First-principles data

Compound	Space group	System	Method	Remark	Result	experiment
Ag4Nb	I4/m, no. 87	-3% (001) biaxial strain	PET-OMAD-S (machine-learned potential)	-	ΔE vs. the undeformed cell 13.68 meV atom⁻¹; average in-plane normal stress (+ tensile, − compressive) -4.883 GPa	-
NbTaPdS4Se2	Cm, no. 8	-	DFT-r2SCAN	doubtful: it includes the strain energy of another functional's geometry	excess enthalpy over a mechanical mixture of C2/m PdTa2S4Se2 and C2/m PdNb2S4Se2 -0.135 meV atom⁻¹	-
Ga2SbSe	P4/mmm, no. 123	-	SCAN	-	DOS within ~0.2 eV of EF 0.324 states/eV per atom	-
molybdenum(III) oxide	R-3c, no. 167	-	HSE12s	-	volume per atom 10.1 Å³ per atom	-
AuTi3N	Pm-3m, no. 221	+3% equibiaxial strain in (001), other strain components zero	HISS	doubtful: the cells may be in different spin or electronic states, so their differences needn't come from the stated change	lowest ω_opt(Γ) (< 0 if imaginary) 118.1 cm⁻¹	-
WNb2TiP4	Pmm2, no. 25	-	r2SCAN+SOC	-	computed VBM–CBM gap 0.00 eV	-
PtSn2SSe5	P3m1, no. 156	at 4 gigapascals	r2SCAN+rVV10	-	lowest ω_opt(Γ) (< 0 if imaginary) 32.52 cm⁻¹	-
In2Sr4CaBaO2	I4/mmm, no. 139	-	DFT-PBEsol	-	volume per atom 27.0 Å³ per atom	-
Bi2AuGa	R3m, no. 160	-	AM05	-	DOS within ~0.2 eV of EF 0.544 states/eV per atom; Fermi-surface average of vF 5.836 10⁵ m/s	-
TiHf3CN3	P4/mmm, no. 123	using the Hf3ZrCN3 cell parameters	DFT-PBEsol	-	DOS within ~0.2 eV of EF 0.331 states/eV per atom	-
Ni3Zn2As	R-3m, no. 166	-	PBEsol+DMFT	-	largest persistent d-electron local moment in the paramagnet 0.060 Bohr magnetons; largest instantaneous d-shell magnetic moment 0.940 Bohr magnetons; m*/m_band 1.263	-
Sb4Se3Te3	Cm	-	r2SCAN+D3(BJ)	-	formation energy from the elements -0.21 eV atom⁻¹	-
La2HfZrN2O4	C2	-	DFT-PBEsol	-	compression modulus 180 GPa	-
Sn2RbCsF6	Amm2, no. 38	-	DFT-HSE06	-	formation energy from the elements -2.57 eV atom⁻¹	-
Al3PAs2	P3m1, no. 156	using the Al3PSb2 cell parameters	DFT-PBEsol	-	lowest ω_opt(Γ) (< 0 if imaginary) 47.72 cm⁻¹	-
GeBi2Te4	R-3m, no. 166	at 1.5 gigapascals	rVV10	-	volume per atom 32.7 Å³ per atom	GeBi2Te4 (R-3m) at ambient pressure: volume = 29.61 Å³/atom (diffraction)
Al3In3N2As4	P3m1, no. 156	-	DFT-PBEsol	-	DOS within ~0.4 eV of EF 0.114 states/eV per atom	-
Na2SrBr4	C2/m	-	DFT-HSE06	-	computed VBM–CBM gap 5.36 eV	-
K2SrMgP2	P-4m2	-	DFT-PBEsol	-	Voigt–Reuss–Hill shear modulus 13.28 GPa; Hill-averaged Young's modulus 34.21 GPa; C11 48.97 GPa; C12 15.13 GPa; C13 16.99 GPa	-
B5N2P2As	I-4m2, no. 119	uniaxial strain ∥ [001]: -3%, transverse dimensions constant	DFT-HSE06	-	average nearest-neighbour interatomic distance 1.776 Å; minimum first-shell distance around As 1.953 Å; longest As–neighbour distance in the first coordination sphere 1.953 Å	-
MgS2	Pa-3, no. 205	-	DFT-PBEsol	-	volume per atom 18.6 Å³ per atom	-
RbBaP	P63/mmc	-	DFT-PBEsol	-	compression modulus 30 GPa	-
K2AgPO4	I-42m	-	PBEsol+D3(BJ)	doubtful: it includes the strain energy of another functional's geometry	formation energy from the elements -1.81 eV atom⁻¹	-
ordered PtI0.5Br1.5	P1, no. 1	-3% (001) biaxial strain	DFT-PBEsol	-	lowest ω_opt(Γ) (< 0 if imaginary) 32.65 cm⁻¹	-
Ag3Rb3Sb2	R-3m, no. 166	-	DFT (LDA)	-	orientationally averaged effective hole mass (harmonic average) 0.619 m0	-
LaKSe2	P63/mmc, no. 194	-	BEEF-vdW	-	volume per atom 33.6 Å³ per atom	-
Hg7Se5Te2	R-3m	-	DFT-r2SCAN	doubtful	DOS within ~0.4 eV of EF 0.395 states/eV per atom	-
MgLuNi2P2	P-3m1	-	DFT-HSE06	-	volume per atom 15.2 Å³ per atom	-
ordered Zn0.5Hg0.5O	C2/c, no. 15	-3% (001) biaxial strain	DFT-HSE06	-	computed VBM–CBM gap 2.31 eV	-
L10 CuAu	-	[001] axis strained uniaxially by -2.4%	DFT-HSE06	-	DOS within ~0.2 eV of EF 0.216 states/eV per atom	-
ZnV4GeC2	P-6m2, no. 187	-	DFT-r2SCAN	-	e-ph resistivity at 300 K (I ∥ ab) 44.86 μΩ-cm; c-axis electron-phonon resistivity at 300 K 125.9 μΩ-cm; EPC constant λ 0.408; electron mean free path at 300 K 3.576 nm	-
CoSbTe	P213, no. 198	-	LDA+U	-	volume per atom 19.1 Å³ per atom	-